* CdHgSTe (space group Cm): HSE12 mean atomic volume 30 Å³ per atom
* ordered SrSe0.25Te0.25S0.5 (space group #65): PET-OMat-S (machine-learned potential) mean atomic volume 31 Å³ per atom
* Ta2W2Mo (space group #12): HSE03+SOC mean atomic volume 17 Å³ per atom
* guanajuatite (bismuth selenide): rVV10 mean atomic volume 30 Å³ per atom [lab value: volume 28.11 Å³/atom (diffraction)]
* TiTaMo4 (space group Cmmm): PET-MAD-S 1.6 (machine-learned potential) mean atomic volume 16 Å³ per atom
* wurtzite mercury sulfide (space group #186): SCAN+rVV10 mean atomic volume 25 Å³ per atom [lab value: HgS (F-43m): volume 25.05 Å³/atom (diffraction)]
* GaAl2N3 (space group #129): DFT-PBEsol mean atomic volume 9 Å³ per atom
* MgSbAs (space group Pna21): DFT-PBEsol mean atomic volume 31 Å³ per atom
* ordered Mg0.2Hg0.8S0.8Se0.2 (space group #160), +0.8% (0001) biaxial strain: HISS mean atomic volume 26 Å³ per atom
* L10 MnPd (space group P4/mmm), +1% biaxial strain in the (001) plane: DFT-r2SCAN mean atomic volume 15 Å³ per atom [lab value: unstrained MnPd (P4/mmm): volume 14.84 Å³/atom (diffraction)]
* KBrF6 (space group R-3m): PET-MAD-S 1.6 (machine-learned potential) mean atomic volume 15 Å³ per atom
* Ag3Te2 (space group #164): PBEsol+D3(BJ) mean atomic volume 22 Å³ per atom
* CdBe2STe2 (space group #21): PET-OMAD-S (machine-learned potential) mean atomic volume 21 Å³ per atom
* Cs2CaI4 (space group #139): DFT-PBEsol mean atomic volume 49 Å³ per atom
* Ru5Ni (space group #187), at a pressure of 10 GPa: r2SCAN-L mean atomic volume 13 Å³ per atom
* Al3NPAs (space group Imm2), at 2.5 GPa: PET-MAD-S 1.6 (machine-learned potential) mean atomic volume 17 Å³ per atom